{"formula": "ordered Sn2.5Ge0.5N4", "sg": "R-3m, #166", "xc": "hybrid DFT (HSE06)", "calculated electronic band gap [eV]": 1.47}
{"formula": "Ti3Ni3GeSi2", "sg": "Imm2, #44", "xc": "DFT (r2SCAN)", "cell volume per atom [Å3/atom]": 14.4}
{"formula": "SrZnF4", "sg": "I4_1/a, #88", "case": "+1.5% biaxial strain in the (100) plane, other dimensions held", "xc": "SCAN", "calculated electronic band gap [eV]": 5.70}
{"formula": "Ti2InGe", "sg": "P4/mmm", "xc": "DFT (PBEsol)", "elastic constant C13 [GPa]": 77.72, "elastic constant C33 [GPa]": 200.7, "elastic constant C44 [GPa]": 66.76, "Poisson's ratio (Voigt–Reuss–Hill average)": 0.353, "isotropic aggregate V_P [km s⁻¹]": 4.914, "transverse wave speed c_T in a polycrystalline solid [km s⁻¹]": 2.343}
{"formula": "V2TaC2", "sg": "C2/c, #15", "xc": "DFT (PBEsol)", "electronic density of states near the Fermi level (within about 0.2 eV) [states/eV per atom]": 0.554, "Voigt–Reuss–Hill shear modulus [GPa]": 137.7, "Young's modulus (Voigt–Reuss–Hill average) [GPa]": 347.2, "Poisson's ratio (Voigt–Reuss–Hill average)": 0.261, "isotropic aggregate V_P [km s⁻¹]": 6.753, "transverse wave speed c_T in a polycrystalline solid [km s⁻¹]": 3.843}
{"formula": "CS2", "sg": "P4_2/mnm, #136", "case": "at 4 GPa", "xc": "rVV10", "lowest optical-branch frequency at the BZ center (negative for an imaginary mode) [1/cm]": 89.43}
{"formula": "Y3ScAl4", "sg": "Im-3m, #229", "xc": "DFT (PBEsol)", "ΔH_f [eV atom⁻¹]": -0.42}
{"formula": "chalcopyrite AgGaS2", "case": "+0.8% biaxial strain in the (100) plane", "xc": "hybrid DFT (HSE06)", "cell length c [angstrom]": 10.53, "D_calc [g/cm^3]": 4.596, "⟨d_NN⟩ [angstrom]": 2.362, "shortest bond length from Ag to its first coordination sphere [angstrom]": 2.570, "maximum first-shell Ag–neighbour separation r_max [angstrom]": 2.573, "ε_⊥ (normal to the (100) plane) [%]": -0.984, "experimental value": "unstrained AgGaS2 (I-42d): c = 10.304 Å; unstrained AgGaS2 (chalcopyrite, I-42d): density = 4.7 g/cm³ (298 K)"}
{"formula": "Y3IrCuNiAl3", "sg": "P-62c, #190", "xc": "SevenNet-0 (machine-learned potential)", "ΔH_f [eV atom⁻¹]": -0.68}
{"formula": "GaAlNBi", "sg": "Pmn21", "case": "+3.6% biaxial strain in the (010) plane", "xc": "r2SCAN+D3(BJ)", "a [angstrom]": 3.306, "b lattice parameter [angstrom]": 9.190, "cell length c [angstrom]": 5.439, "D_calc [g/cm^3]": 6.425, "⟨d_NN⟩ [angstrom]": 2.133, "shortest bond length from N to its first coordination sphere [angstrom]": 1.875}
{"formula": "ordered In0.75Ga0.25As0.5Sb0.5", "sg": "Fmm2, #42", "case": "+1.5% biaxial strain in the (001) plane", "xc": "DFT (LDA)", "cell volume per atom [Å3/atom]": 29.5}
{"formula": "Rb2AgNbO4", "sg": "I-42m, #121", "xc": "DFT (PBEsol)", "cell volume per atom [Å3/atom]": 20.0}
{"formula": "YSn2", "sg": "Cmcm, #63", "case": "+2.4% biaxial strain in the (001) plane", "xc": "PET-MAD-S 1.6 (machine-learned potential)", "ΔE vs. the undeformed cell [meV/atom]": 8.535, "average in-plane stress (tensile positive) [GPa]": 2.098}
{"formula": "Ti5SSe5Te4", "sg": "P3m1", "case": "on the lattice of Hf5SSe5Te4", "xc": "r2SCAN+D3(BJ)", "⟨d_NN⟩ [angstrom]": 2.649, "mean distance d_avg of the 6 nearest atoms from the Ti site [angstrom]": 2.672}
{"formula": "K2H2Te", "sg": "C2/c, #15", "xc": "mBJ", "remark": "doubtful", "harmonic mean of the directional hole effective masses [m_e]": 8.717}
{"formula": "ordered Cd0.5Hg0.25Zn0.25S", "sg": "P1, #1", "xc": "DFT (r2SCAN)", "ΔH_f [eV atom⁻¹]": -0.68}
{"formula": "PbGeS3", "sg": "P-31m", "xc": "hybrid DFT (HSE06)", "remark": "doubtful: it includes the strain energy of another functional's geometry", "ΔH_f [eV atom⁻¹]": -0.22}
{"formula": "Sr4SnS5", "sg": "I4/m, #87", "xc": "PET-MAD-S 1.6 (machine-learned potential)", "cell volume per atom [Å3/atom]": 27.0}
{"formula": "NiSeS", "sg": "P2_13, #198", "xc": "DFT (r2SCAN)", "cell volume per atom [Å3/atom]": 16.0}
{"formula": "MnPdNi", "sg": "C2/m, #12", "xc": "GAM", "electronic density of states near the Fermi level (within about 0.2 eV) [states/eV per atom]": 0.626, "spin polarization near the Fermi level [%]": -53.30, "maximum atom-resolved spin moment [μ_B]": 3.918}
{"formula": "CrAs3Se6S2", "sg": "C2/m, #12", "xc": "hybrid DFT (HSE06)", "calculated electronic band gap [eV]": 0.00}
{"formula": "Pb3Mg3SSe5", "sg": "P3m1, #156", "xc": "PET-OMat-S (machine-learned potential)", "cell volume per atom [Å3/atom]": 24.8}
{"formula": "ordered Mg0.5Cd0.5Te", "sg": "Amm2, #38", "case": "+3% uniaxial strain along [010]", "xc": "PET-OMAD-S (machine-learned potential)", "cell volume per atom [Å3/atom]": 34.3}
{"formula": "SrZn2Sb2", "sg": "P-3m1", "case": "+1.2% uniaxial strain along [1-100]", "xc": "PET-MAD-S 1.6 (machine-learned potential)", "cell volume per atom [Å3/atom]": 27.3, "experimental value": "unstrained SrZn2Sb2 (P-3m1): volume = 27.06 Å³/atom (diffraction)"}